Computed values

Task: estimate the HSE06 result for CrCu2 [I4/mmm, no. 139].
Answer: net spin moment 0.00 μ_B/atom

Task: estimate the vdW-DF2 result for TiFe2Al [P4/mmm] (-1.5% biaxial strain in the (100) plane).
Answer: net spin moment 0.07 μ_B/atom
In experiments on unstrained TiFe2Al (phase not stated), the saturation moment per atom is 0.0275 μB (4.2 K).

Q: What does SevenNet-0 (machine-learned potential) give for Hf3SiO [Cmcm, no. 63] ([100], [010] shear strain component = +6.75%)?
A: The strain energy is 20.00 meV/atom and the shear stress is 6.088 GPa.

Q: What does PBEsol give for Ta2W3Al2 [R-3m] (remark: without LO-TO splitting)?
A: The top zone-centre optical mode is 327 cm-1.

Q: What does BLYP give for La2RhPt3Sn4 [P-4m2, no. 115]?
A: The N(E) within ~0.2 eV of E_F is 0.681 states/eV per atom.

Q: What does PET-OMat-S (machine-learned potential) give for Nb2WRu4Co [C2/m] (remark: without LO-TO splitting)?
A: The top zone-centre optical mode is 243 cm-1.

Task: estimate the MACE-MPA-0+D3(BJ) (machine-learned potential) result for Hf3PtS2Se6 [P2/m, no. 10].
Answer: atomic volume 22.7 Å^3/atom

Q: What does r²SCAN+rVV10 give for LaAuO3 [Pm-3m, no. 221]?
A: The atomic volume is 14.0 Å^3/atom.
As measured, LaAuO3 (Pbcm) has a volume of 15.02 Å³/atom (diffraction).